Calculated properties

## Ru$_{5}$RhAl$_{6}$ [#123]
MS0 results
theoretical bandgap energy: 0.0 eV

## TiAgGa [#38], on the lattice of ScAgGa
HSE06 results
theoretical bandgap energy: 0.0 eV

## In$_{7}$As$_{4}$Sb$_{3}$ [#160]
HISS+SOC results
theoretical bandgap energy: 0.0 eV

## ordered Al$_{0.25}$Ga$_{0.75}$P [#156]
r²SCAN0 results
theoretical bandgap energy: 3.1 eV

## AlIn$_{2}$N$_{3}$ [#44]
DD-RSH-CAM results
theoretical bandgap energy: 1.6 eV

## CaMgScIn [#216]
LDA (VWN) results
theoretical bandgap energy: 0.0 eV

## BaZrP$_{2}$O$_{8}$ [#12], on the lattice of BaGeP2O8
MVS results
theoretical bandgap energy: 5.2 eV

## ZrNbTiN$_{3}$ [#182]
PBEsol+DMFT results
theoretical bandgap energy: 0.0 eV

## Sc$_{2}$S$_{2}$Se [#71], +2% uniaxial strain along [001]
HSE06 results
theoretical bandgap energy: 2.1 eV

## Na$_{2}$ZrO$_{3}$ [#15], on the lattice of Na2TiO3
HSE06 results
theoretical bandgap energy: 5.6 eV

## MgZnO2 [P4/mmm], 1 + 1 superlattice
HSE06 results
theoretical bandgap energy: 3.4 eV
observed: MgZnO2 (alloy, P63mc): band gap = 4.5 eV (film)

## kesterite-type CZGS, biaxial ε∥ = +1.5%, (110) plane
r2SCAN results
theoretical bandgap energy: 0.9 eV
observed: unstrained Cu2ZnGeS4 (kesterite, I-4): band gap = 1.85 eV (direct)

## ordered SnS$_{0.5}$Se$_{0.5}$Te [#156], +2% biaxial strain in the (0001) plane
r²SCAN+rVV10 results
theoretical bandgap energy: 0.0 eV

## V$_{4}$N$_{3}$ [#139]
HSE06 results
theoretical bandgap energy: 0.0 eV

## ZrSnO$_{4}$ [#119], +1.6% biaxial strain in the (001) plane
LDA results
theoretical bandgap energy: 3.0 eV

## ordered KNa$_{0.5}$Li$_{0.5}$ZnSe$_{2}$ [#21], on the lattice of K2NaLiZn2Te4
HSE06 results
theoretical bandgap energy: 2.0 eV

## ZrTiV10 [C2/m]
HSE06 results
theoretical bandgap energy: 0.0 eV

## antiperovskite Sr$_{3}$SnO [#221]
B1WC results
theoretical bandgap energy: 0.3 eV

## ordered Cs$_{0.5}$Rb$_{0.5}$InCl$_{3}$ [#8]
DSH results
theoretical bandgap energy: 6.1 eV

## KLuO2 [P63/mmc], +6.75% shear strain between [1-100] and [11-20]
r2SCAN results
theoretical bandgap energy: 4.1 eV

## ordered In$_{2}$Si$_{1.5}$Ge$_{0.5}$O$_{7}$ [#6]
DD-r²SCANH results
theoretical bandgap energy: 5.4 eV

## PdP$_{2}$ [#15], -1.6% uniaxial strain along [001]
PBEsol results
theoretical bandgap energy: 0.2 eV
observed: unstrained PdP2 (C2/c): band gap = 0.65 eV

## perovskite KZnF$_{3}$, +3% biaxial strain in the (001) plane
evGW0@PBEsol results
theoretical bandgap energy: 8.1 eV

## ordered Mg$_{0.25}$Cd$_{0.5}$Hg$_{0.25}$Se [#38]
HSE06 results
theoretical bandgap energy: 1.3 eV

## Cs$_{2}$LiAlCl$_{6}$ [#225]
evGW0@r²SCAN results
theoretical bandgap energy: 7.2 eV

## wurtzite-derived BeSiN$_{2}$, +1.6% biaxial strain in the (001) plane, other dimensions held
GW (G₀W₀@r²SCAN) results
theoretical bandgap energy: 7.0 eV

## Li2InGaO4 [I-4], at 12 GPa
PBEsol results
theoretical bandgap energy: 2.4 eV

## HgPbS$_{2}$ [#115], at 0.5 GPa
rVV10 results
theoretical bandgap energy: 0.3 eV

## Ta$_{2}$FeZn$_{3}$ [#166], on the lattice of Zr2FeZn3
PBEsol+DMFT results
theoretical bandgap energy: 0.0 eV

## BaCO$_{3}$ [#155]
PBEsol results
theoretical bandgap energy: 4.2 eV

## TaVAu$_{10}$ [#44]
r2SCAN results
remark: not the ground state
theoretical bandgap energy: 0.0 eV

## Pb2CdSn3Se6 [C2/m]
BLYP results
theoretical bandgap energy: 0.7 eV